DFT results

Experimentally, Y2Mo4O15 (P21/c) has a = 6.811, b = 9.583, c = 10.512 Å (monoclinic, single crystal, 293 K, single-crystal X-ray diffraction, on the paper's own axes).
Q: What does HSEsol give for Y2Mo4O15 (space group P21/c)?
A: The lattice constant a is 6.740 Å, the lattice constant b is 9.530 Å, the lattice constant c is 10.547 Å and the cell angle β is 105.23 degrees.

As measured, K4Nb2S11 (Pca21) has a = 13.107, b = 7.471, c = 17.966 Å (293 K, diffraction, on the paper's own axes).
Q: What does r2SCAN+rVV10 give for K<sub>4</sub>Nb<sub>2</sub>S<sub>11</sub> (space group Pca2<sub>1</sub>)?
A: The lattice constant a is 13.093 Å, the lattice constant b is 7.417 Å and the lattice constant c is 17.830 Å.

When RbBi2 (Fd-3m) is measured, a = 9.601 Å (C15 Cu2Mg type).
Task: estimate the PBEsol result for Laves phase RbBi<sub>2</sub>.
Answer: lattice constant a 9.517 Å

When Sc5Pb3 (P63/mcm) is measured, a = 8.467, c = 6.158 Å (diffraction).
Task: estimate the BEEF-vdW result for Sc<sub>5</sub>Pb<sub>3</sub> (space group P6<sub>3</sub>/mcm).
Answer: lattice constant a 8.600 Å and lattice constant c 6.202 Å

As measured, La3S4 (I-43d) has a = 8.7 Å (diffraction).
Task: estimate the HSE06 result for La<sub>3</sub>S<sub>4</sub> (space group I-43d).
Answer: lattice constant a 8.715 Å

Q: What does vdW-DF3-opt2 give for RbBiGeS4 (space group P21/c)?
A: The lattice constant a is 6.582 Å, the lattice constant b is 6.762 Å, the lattice constant c is 17.733 Å and the cell angle β is 108.29 degrees.

In experiments on Na2ZnGe2Se6 (I4/mcm), a = 7.757, c = 18.734 Å (293 K, diffraction).
Q: What does vdW-DF3-opt2 give for Na<sub>2</sub>ZnGe<sub>2</sub>Se<sub>6</sub> (space group I4/mcm)?
A: The lattice constant a is 7.746 Å and the lattice constant c is 18.817 Å.

When BaSn2S5 (Pccn) is measured, a = 6.674, b = 10.607, c = 11.394 Å (293 K, diffraction, on the paper's own axes).
Task: estimate the r2SCAN+D4 result for BaSn<sub>2</sub>S<sub>5</sub> (space group Pccn).
Answer: lattice constant a 6.679 Å, lattice constant b 10.708 Å and lattice constant c 11.413 Å

As measured, BiSBr (Pnma) has a = 8.155, b = 4.064, c = 9.86 Å (powder X-ray diffraction, on the paper's own axes).
Q: What does r2SCANh give for demicheleite-(Br) (BiSBr) (space group Pnma)?
A: The lattice constant a is 8.345 Å, the lattice constant b is 4.074 Å and the lattice constant c is 10.157 Å.

Measurements on ZnS (F-43m) find a = 5.436 Å (β (zincblende)).
Q: What does r2SCAN0 give for zinc blende ZnS?
A: The lattice constant a is 5.393 Å.

In experiments on LaVO4 (P21/c), b = 7.283 Å (powder XRD at ambient pressure, on the paper's own axes).
Task: estimate the r2SCAN result for monoclinic LaVO<sub>4</sub>.
Answer: lattice constant a 6.740 Å, lattice constant b 7.306 Å and lattice constant c 8.416 Å

Experiment gives C (Fd-3m) a = 3.567 Å (diamond, 300 K).
Task: estimate the PBE0 result for C (space group Fd-3m).
Answer: lattice constant a 3.545 Å